Crystal, Symmetry, System, Functional, Result, experiment
trigonal HfSi4C5, "P3m1, No. 156", -, RS-DDH, theoretical lowest direct bandgap 2.004 eV, -
trigonal KCs2Cl3, "P-3m1, No. 164", lattice fixed to that of Cs2KBr3, GW (G₀W₀@HSE06), theoretical lowest direct bandgap 7.660 eV, -
Be2SnZn2Te5, Imm2, -, HSE06, theoretical lowest direct bandgap 1.505 eV, -
trigonal Zr2HfBa3O9, "P-3m1, No. 164", -, MN15-L, theoretical lowest direct bandgap 4.318 eV, -
monoclinic SnCaNa2STe3, "Cm, No. 8", "+3% equibiaxial strain in (100), other strain components zero", HSE06, theoretical lowest direct bandgap 1.820 eV, -
rhombohedral BiCa2ScO6, "R3, No. 146", -, DD-RSH-CAM, theoretical lowest direct bandgap 5.264 eV, -
delafossite CuYO2, "R-3m, No. 166", -1% axial strain in the [11-20] direction, HISS, theoretical lowest direct bandgap 4.619 eV, -
monoclinic MgGeP2O8, "C2/m, No. 12", -, B3PW91, theoretical lowest direct bandgap 5.868 eV, -
K2RhO2F, P-3m1, -, LDA, theoretical lowest direct bandgap 1.628 eV, -
monoclinic CdMg3O4, "C2/m, No. 12", -, LDA, theoretical lowest direct bandgap 2.741 eV, -
orthorhombic Al4GaNAs4, "Imm2, No. 44", under an applied pressure of 6 GPa, HSE06, theoretical lowest direct bandgap 0.684 eV, -
triclinic Ge3CO8, "P1, No. 1", lattice fixed to that of Si3CO8, PBEsol, theoretical lowest direct bandgap 4.000 eV, -
tetragonal Al2CuAgSe4, "I-42m, No. 121", -, HSE06, theoretical lowest direct bandgap 1.784 eV, -
In4AsPSb2, I-4, +2% uniaxial strain along [001], HSE06, theoretical lowest direct bandgap 0.460 eV; E_strain 2.584 meV per atom; uniaxial tensile stress (negative in compression) 1.098 GPa, -
hexagonal AlGaIn2O6, "P-6m2, No. 187", -, AM05, theoretical lowest direct bandgap 2.143 eV, -
rhombohedral Zr3Ge3N8, "R-3m, No. 166", -, r²SCANh, theoretical lowest direct bandgap 2.605 eV, -
rhombohedral In2AlLaO6, "R-3, No. 148", -, PBEsol, theoretical lowest direct bandgap 2.682 eV, -
RbCdP, P4/nmm, -, HSE06, theoretical lowest direct bandgap 1.145 eV, -
iridarsenite (iridium diarsenide), "P21/c, No. 14", -, B1WC, theoretical lowest direct bandgap 1.760 eV, -
tetragonal GaInAsP, "P-4m2, No. 115", +1.5% axial strain in the [001] direction, PBEsol, theoretical lowest direct bandgap 0.296 eV, -
orthorhombic distrontium stannate, "Cmce, No. 64", "-3% equibiaxial strain in (100), other strain components zero", HSE06, theoretical lowest direct bandgap 5.404 eV; E_strain 28.15 meV per atom; average in-plane stress (σ_xx + σ_yy)/2 (tensile > 0) -10.93 GPa, "unstrained Sr2SnO4 (Cmce): optical gap = 4.6 eV (roughly, at an unstated temperature, by optical absorption)"
trigonal cadmium metaarsenate, "P-31m, No. 162", -, SCAN0, theoretical lowest direct bandgap 5.643 eV, -
monoclinic Mo2SrBaO8, "Pm, No. 6", "biaxial ε_∥ = -1.6%, (100) plane", HSE06, theoretical lowest direct bandgap 5.711 eV; E_strain 1.211 meV per atom; average in-plane stress (σ_xx + σ_yy)/2 (tensile > 0) -0.707 GPa, "Mo2SrBaO8 (alloy, I41/a): band gap = 4.71 eV (nanostructure, UV-visible absorption)"
monoclinic ditin trioxide, "C2/m, No. 12", -, HSE06+D3(BJ), theoretical lowest direct bandgap 2.521 eV, -